Simulation summary

Crystal & Symmetry & Case & Theory & Computed E$_{g}$ [eV] & measured \\
\hline
beta-magnesium pyrovanadate & - & +1.5% biaxial strain in the (001) plane & HSE06 hybrid DFT & 4.49 & - \\
ordered In$_{0.5}$Al$_{0.5}$Ag$_{3}$ & P4/mmm & - & HSE06 hybrid DFT & 0.00 & - \\
delafossite InAgO$_{2}$ & R$\bar{3}$m & - & HSE12s & 1.85 & band gap 1.92 eV (α, delafossite) \\
Ca2AsI & P3m1 & +2.25% shear strain between [0001] and [1-100] & HSE06@PBE & 2.77 & - \\
Nb$_{5}$Pb & Cmmm & +0.5% biaxial strain in the (010) plane & r2SCAN meta-GGA & 0.00 & - \\
cubic lanthana & - & - & HSE06 hybrid DFT & 4.96 & La2O3 (C-form, Ia-3): optical gap 5.6 eV (film, onset of strong absorption, UV absorption edge) \\
Y$_{2}$Cr$_{2}$B$_{3}$ & C2/m & - & HSE06 hybrid DFT & 0.00 & - \\
Ba$_{2}$ZrO$_{4}$ & I4/mmm & on the lattice of Ba2AlO4 & r2SCAN+SOC & 3.71 & - \\
IBr$_{3}$ & P$\bar{1}$ & at 4 GPa & DFT-LDA & 0.71 & - \\
Pb$_{4}$H$_{6}$Cl$_{10}$Si$_{4}$ & P$\bar{1}$ & - & SCAN+rVV10 & 2.55 & - \\
carbon dioxide & Fm$\bar{3}$m & - & DFT (PBEsol) & 0.00 & - \\
LaGa$_{3}$ & I4/mmm & on the lattice of YGa3 & DFT (PBEsol) & 0.00 & - \\
Mg$_{2}$RuCu & P4/mmm & +3% biaxial strain in the (110) plane, other dimensions held & r2SCAN-L & 0.00 & - \\
Fe$_{2}$TlO$_{3}$ & Cmcm & - & PBEsol+DMFT & 0.00 & - \\
Ti2Pt3S4Se6 & P3m1 & at 8 GPa & HSE06+D3(BJ) & 0.00 & - \\
WIr & Cmmm & +1.5% shear strain between [001] and [100] & DFT-LDA & 0.00 & - \\
Hg$_{5}$MgS$_{3}$Se$_{3}$ & P3m1 & - & HSE06 hybrid DFT & 0.32 & - \\
Cr$_{2}$Hf$_{2}$C$_{3}$ & R3m & +2% biaxial strain in the (10-10) plane & r2SCAN meta-GGA & 0.00 & - \\
MoRu$_{8}$ & I4/mmm & - & MS-PBEl & 0.00 & - \\
double perovskite cesium sodium indium chloride & - & - & r2SCANh & 4.53 & optical gap 4.9 eV (powder, UV-vis absorption) \\
VSn$_{2}$PtSe$_{8}$ & P3m1 & -0.8% uniaxial strain along [0001] & HSE06 hybrid DFT & 0.00 & - \\
Ba$_{2}$ZnN$_{2}$ & I4/mmm & - & HSE06@PBE & 1.33 & - \\
TaCu$_{5}$ & P$\bar{6}$2m & +3% uniaxial strain along [0001], other dimensions held & TM & 0.00 & - \\
YScSe$_{2}$O$_{6}$F$_{2}$ & Pm & +1.6% biaxial strain in the (010) plane, other dimensions held & HSE06 hybrid DFT & 5.33 & - \\